Simulation summary

DFT (r2SCAN) predicts that tetragonal Zn6SeTe5 in P-4m2, No. 115 has a CBM effective mass of 0.12 m_0.
MACE-MPA-0 (machine-learned potential) gives Sc3GeSe2 in Immm (-1.5% uniaxial strain along [100]) (remark: without LO-TO splitting) a maximum zone-center phonon frequency (no LO-TO splitting) of 230 cm⁻¹.
DFT-PBEsol gives rhombohedral SrMgNF in R3m, No. 160 a minimum optical phonon frequency ω_min at the Γ point (imaginary modes negative) of 145.6 cm⁻¹.
hybrid DFT (HSE06) gives Sn3PO4F3 in R3 a theoretical band gap Eg of 4.88 eV. In the lab, it shows an optical gap of 4.31 eV (at room temperature, by diffuse reflectance, on a powder).
hybrid DFT (HSE06) gives rhombohedral Ga5N2P2As in R3m, No. 160 a volume per atom of 17.1 A^3/atom.
DFT-PBEsol gives tetragonal Pt4NiAl3 in I4/mmm, No. 139 a formation enthalpy of -0.84 eV per atom.
hybrid DFT (HSE06) predicts that orthorhombic RhIrCa2N2 in Pmmm, No. 47 has a D(E) averaged from about 0.2 eV below to about 0.2 eV above EF of 0.270 states/eV per atom.
DFT-PBEsol predicts that Ge6SiC in P3m1 (-1.5% biaxial strain in the (0001) plane) has a theoretical band gap Eg of 0.00 eV.